Calculations on ZrNbSr$_{2}$O$_{6}$ [P4/mmm] with GGA-PBE yield a C33 of 320.4 GPa and a C44 of 64.09 GPa.

With GGA-PBE, we obtain for Ba2SrZr3O9 [P4/mmm] a C33 of 297.1 GPa, a C44 of 78.20 GPa, a VRH Poisson's ratio of 0.250, a longitudinal wave velocity of the polycrystalline aggregate of 6.838 km/s, a shear sound speed (polycrystalline) of 3.946 km/s and a Debye characteristic temperature from elastic data of 529.9 K.

With GGA-PBE, we obtain for GaBP2 [P-4m2] a C33 of 217.0 GPa, a C44 of 97.58 GPa, a VRH Poisson's ratio of 0.199, a H$_{V}$ (empirical estimate) of 12.38 GPa, a longitudinal wave velocity of the polycrystalline aggregate of 7.656 km/s and a shear sound speed (polycrystalline) of 4.695 km/s.

With r²SCAN, we obtain for HfKPBr$_{2}$ [P$\bar{6}$m2] a C33 of 73.69 GPa, a C44 of 19.62 GPa and a VRH Poisson's ratio of 0.396.

Calculations on hexagonal CdSe with GGA-PBEsol yield a C33 of 82.41 GPa, a C44 of 12.68 GPa, a VRH Poisson's ratio of 0.370, a longitudinal wave velocity of the polycrystalline aggregate of 3.575 km/s, a shear sound speed (polycrystalline) of 1.622 km/s and a Debye characteristic temperature from elastic data of 178.8 K. Experimentally, it has a C33 of 83.55 GPa (hexagonal, single crystal, 298 K), a C44 of 13.2 GPa, a Poisson's ratio of 0.37, a longitudinal speed of sound of 3.63 km/s, a transverse speed of sound of 1.54 km/s (single crystal, 300 K, piezoelectrically active shear mode) and a Debye temperature of 181 K.

With GGA-PBE, we obtain for Zn$_{2}$BaB$_{2}$ [I4/mmm] a C33 of 93.14 GPa, a C44 of 43.56 GPa, a polarization-averaged intraband plasma energy of 4.834 eV, a basal-plane Drude plasma energy ħω_p of 5.475 eV, a Drude plasma energy ħω_p along the c axis of 3.188 eV and a direction-averaged ρλ of 13.58 10⁻¹⁶ Ω m².

With LDA, we obtain for Ruddlesden-Popper HfSr$_{2}$O$_{4}$ [I4/mmm] (at 4 GPa) a C33 of 301.7 GPa and a C44 of 66.55 GPa.

With GFN1-xTB (tight binding), we obtain for W2MoTaS8 [P-6m2] a C33 of 88.83 GPa and a C44 of 7.77 GPa.

With GGA-PBEsol, we obtain for Mg$_{3}$S$_{2}$Se [I$\bar{4}$m2] a C33 of 65.09 GPa, a C44 of 25.31 GPa, a VRH Poisson's ratio of 0.358, a longitudinal wave velocity of the polycrystalline aggregate of 5.517 km/s, a shear sound speed (polycrystalline) of 2.591 km/s and a Debye characteristic temperature from elastic data of 302.3 K.

With optB88-vdW, we obtain for trigonal Se (remark: doubtful: it relaxed to a cell whose proportions differ from the given one's by over 8%) a C33 of 90.48 GPa, a C44 of 35.83 GPa and a VRH Poisson's ratio of 0.257. Experiment gives Se (P3121) a C33 of 83.6 GPa (single crystal), a C44 of 18.3 GPa (at room temperature, on a single crystal) and a Poisson's ratio of 0.27 (from measured elastic constants, ultrasonic).

With GGA-PBEsol, we obtain for Nb$_{2}$W$_{3}$ [I4/mmm] a C33 of 434.5 GPa, a C44 of 98.37 GPa, a polarization-averaged intraband plasma energy of 7.315 eV, a basal-plane Drude plasma energy ħω_p of 7.569 eV, a Drude plasma energy ħω_p along the c axis of 6.780 eV and a direction-averaged ρλ of 7.941 10⁻¹⁶ Ω m².

Calculations on CdI2-type MgBr2 [P-3m1] with LDA yield a C33 of 30.75 GPa, a C44 of 8.17 GPa and a VRH Poisson's ratio of 0.261.

Calculations on Ga$_{2}$SeS [P$\bar{6}$m2] with PBE+D3(BJ) yield a C33 of 38.05 GPa and a C44 of 10.34 GPa.

Calculations on TiHfC$_{2}$ [P4/mmm] with r²SCAN yield a C33 of 529.6 GPa, a C44 of 182.8 GPa, a VRH Poisson's ratio of 0.198, a longitudinal wave velocity of the polycrystalline aggregate of 7.454 km/s, a shear sound speed (polycrystalline) of 4.573 km/s and a Debye characteristic temperature from elastic data of 667.5 K.

With GGA-PBEsol, we obtain for Cd$_{2}$MgTe$_{3}$ [P3m1] a C33 of 63.50 GPa, a C44 of 11.44 GPa, a VRH Poisson's ratio of 0.350, a longitudinal wave velocity of the polycrystalline aggregate of 3.339 km/s, a shear sound speed (polycrystalline) of 1.604 km/s and a Debye characteristic temperature from elastic data of 165.8 K.

With optB88-vdW, we obtain for beta-InSe [P63/mmc] a C33 of 34.48 GPa, a C44 of 7.56 GPa and a VRH Poisson's ratio of 0.285.